[revPBE] CuO (space group P42/mmc): volume = 12 Å³/atom; vs experiment: CuO (C2/c): volume = 10.11 Å³/atom (diffraction)
[DFT (PBEsol)] Ni2CuSn (space group Ama2), -0.5% biaxial strain in the (001) plane: calculated electronic band gap = 0.0 eV
[SevenNet-l3i5 (machine-learned potential)] C40 CrSi₂ (space group P6₂22): lowest zone-centre optic mode frequency (negative when imaginary) = 121.2 cm^-1
[DFT (PBEsol)] orthorhombic GaAg₆Sb (space group Pmm2), -2.25% [100] uniaxial strain: average DOS within approximately ±0.2 eV of the Fermi level = 0.289 states/eV per atom, energy difference ΔE with respect to the unstrained lattice = 2.191 meV/atom, longitudinal stress in uniaxial tension (+) or compression (−) = -1.756 GPa
[r2SCAN+rVV10] orthorhombic AlSc₂N₃ (space group Immm), (001) biaxial strain, ε = +3%: volume = 11 Å³/atom
[PBEsol+D3(BJ)] hexagonal AlN (space group P6̄m2) (remark: doubtful: it includes the strain energy of another functional's geometry): ΔE relative to the WZ phase = 717.5 meV/atom
[r2SCAN+D3(BJ)] α-AsS, +3.6% shear, axes [010] and [001]: average electron effective mass = 0.82 mₑ
[DFT (r2SCAN)] body-centered cubic Nb: volume = 18 Å³/atom; vs experiment: volume = 17.98 Å³/atom (diffraction)
[PET-OMAD-S (machine-learned potential)] monoclinic GeSi₂O₆ (space group C2), (010) biaxial strain, ε = +2.4%: energy difference ΔE with respect to the unstrained lattice = 4.567 meV/atom, half-trace of the in-plane stress tensor (compression negative) = 2.226 GPa
[DFT (PBEsol)] rhombohedral Fe₆LiGe₄ (space group R3̄m): largest atomic spin magnetic moment = 1.601 μB
[DFT (PBE)] trigonal Cd₂SSe (space group P3m1), (112̄0) biaxial strain, ε = -1.5% (remark: without LO-TO splitting): highest-frequency Γ mode without LO–TO splitting = 254 cm^-1
[optB88-vdW] SnSSe, nanosheet, +2.4% uniaxial strain along the shortest lattice vector, other dimensions fixed (remark: doubtful): electron affinity = 6.1 eV
[DFT (r2SCAN)] tetragonal Ni₃Pd₂Fe₄Mn (space group P4mm): calculated electronic band gap = 0.0 eV
[DFT (r2SCAN)] trigonal W₅ZrN₆ (space group P3̄1m): volume = 10 Å³/atom
[DFT (PBEsol)] rhombohedral Al₂Ga₃N₅ (space group R3m), (0001) biaxial strain, ε = +1.5%: average electron effective mass = 0.20 mₑ
[PET-OMAD-S+D3(BJ) (machine-learned potential)] tetragonal B₅P₂As₂Sb (space group I4̄m2): volume = 13 Å³/atom